Computed values

Q: What does r²SCAN give for trippkeite copper(II) metaarsenite?
A: The maximum atom-resolved spin moment is 0.670 μB.

Q: What does PBE give for SrBaF2Cl2 (space group Imma, No. 74) (+1% uniaxial strain along [010])?
A: The electron band mass is 0.59 mₑ.

Task: estimate the PBE result for Cu2SrBaO4 (space group Amm2, No. 38) (+1.6% uniaxial strain along [100]).
Answer: mean atomic volume 16.2 Å3/atom

Q: What does MACE-MPA-0+D3(BJ) (machine-learned potential) give for La4N2Se3 (space group Pnnm, No. 58) (remark: doubtful: it relaxed to a cell whose proportions differ from the given one's by over 8%)?
A: The VRH shear modulus G is 25.58 GPa and the Young's modulus (Voigt–Reuss–Hill average) is 65.24 GPa.

Task: estimate the rev-vdW-DF2 result for SnMg2GeO4 (space group Cm, No. 8) (-2% uniaxial strain along [100]).
Answer: maximum first-shell bond length around germanium 2.273 Å and mean lateral strain ε_lat 0.605 %

Q: What does revPBE give for Ta3VS10 (space group Pm)?
A: The DOS within ~0.4 eV of E_F is 0.420 states/eV per atom.

Q: What does PBEsol give for Pd3Rb2Te4 (space group Fddd, No. 70)?
A: The mean atomic volume is 30.4 Å3/atom.

Q: What does PBEsol give for rock-salt holmium monoarsenide (+3% biaxial strain in the (110) plane, other dimensions held) (remark: not the ground state; doubtful: the cells may be in different spin or electronic states, so their differences needn't come from the stated change)?
A: The magnetic moment per atom is 1.92 Bohr magnetons per atom.

Task: estimate the PBE result for Cd4S3Se (space group Pmm2).
Answer: lattice constant a 4.238 Å, b-axis lattice constant 8.481 Å, lattice parameter c 5.988 Å, crystallographic density D_x 4.821 g/cc, average nearest-neighbor distance 2.580 Å and shortest Cd–X distance (X in the first shell) 2.564 Å

Task: estimate the HSE06 result for Ti2LaKO6 (space group P4/mmm, No. 123) (-1.2% biaxial strain in the (001) plane).
Answer: calculated E_g^dir 3.607 eV

Task: estimate the PBEsol result for C15 Mg2La (space group Fd-3m).
Answer: DOS within ~0.2 eV of E_F 0.931 states/eV per atom

Q: What does r²SCAN give for silver aluminum oxide (space group P63/mmc, No. 194) (+1.5% biaxial strain in the (0001) plane) (remark: doubtful)?
A: The hole conductivity effective mass (directional harmonic mean) is 2.215 mₑ.

Experimentally, Cs2S3 (Cmc21) has a = 7.712, b = 10.939, c = 8.111 Å (diffraction, on the paper's own axes) and a density of 3.47 g/cm³.
Q: What does PBEsol give for dicesium trisulfide (space group Cmc21, No. 36)?
A: The lattice constant a is 7.571 Å, the b-axis lattice constant is 10.99 Å, the lattice parameter c is 7.953 Å, the crystallographic density D_x is 3.633 g/cc and the average nearest-neighbor distance is 2.608 Å.

Task: estimate the PBEsol result for Hg2SSe (space group P-4m2, No. 115).
Answer: mean atomic volume 27.1 Å3/atom

Q: What does rigid-ion Morse (force field) give for TiZrSr2O6 (space group P4/mmm, No. 123)?
A: The lowest optical phonon frequency at Γ (imaginary shown as negative) is -79.22 cm-1.

Task: estimate the PBE+D3(BJ) result for SrNa4Se2F2 (space group P4/mmm, No. 123).
Answer: mean atomic volume 26.9 Å3/atom

Task: estimate the vdW-DF-cx result for chalcopyrite CuAlS2 (space group I-42d).
Answer: enthalpy of formation -0.92 eV/atom

Q: What does r²SCAN give for indium sesquioxide (space group C2/m, No. 12) (+1% biaxial strain in the (100) plane) (remark: doubtful)?
A: The hole conductivity effective mass (directional harmonic mean) is 2.337 mₑ.

Task: estimate the LDA result for SnSi4Ge5 (space group R3m, No. 160).
Answer: DOS within ~0.2 eV of E_F 0.065 states/eV per atom

Task: estimate the rSCAN result for WMoReSe9 (space group P3m1, No. 156) (remark: doubtful).
Answer: DOS within ~0.4 eV of E_F 0.627 states/eV per atom

Q: What does PET-OMat-S (machine-learned potential) give for TiHfN2 (space group P4/mmm, No. 123)?
A: The enthalpy of formation is -1.78 eV/atom.

Task: estimate the vdW-DF-cx result for Cu3ScSe3 (space group R-3, No. 148) (+1.5% biaxial strain in the (0001) plane).
Answer: electron band mass 1.32 mₑ

Q: What does r²SCAN give for HfSTe (space group P3m1, No. 156) (-1% uniaxial strain along [11-20])?
A: The DOS within ~0.2 eV of E_F is 0.176 states/eV per atom and the average band velocity magnitude at E_F is 3.711 10⁵ m/s.

Q: What does HSE06@PBE give for ZrOS (space group P-4m2)?
A: The calculated bandgap is 2.95 eV.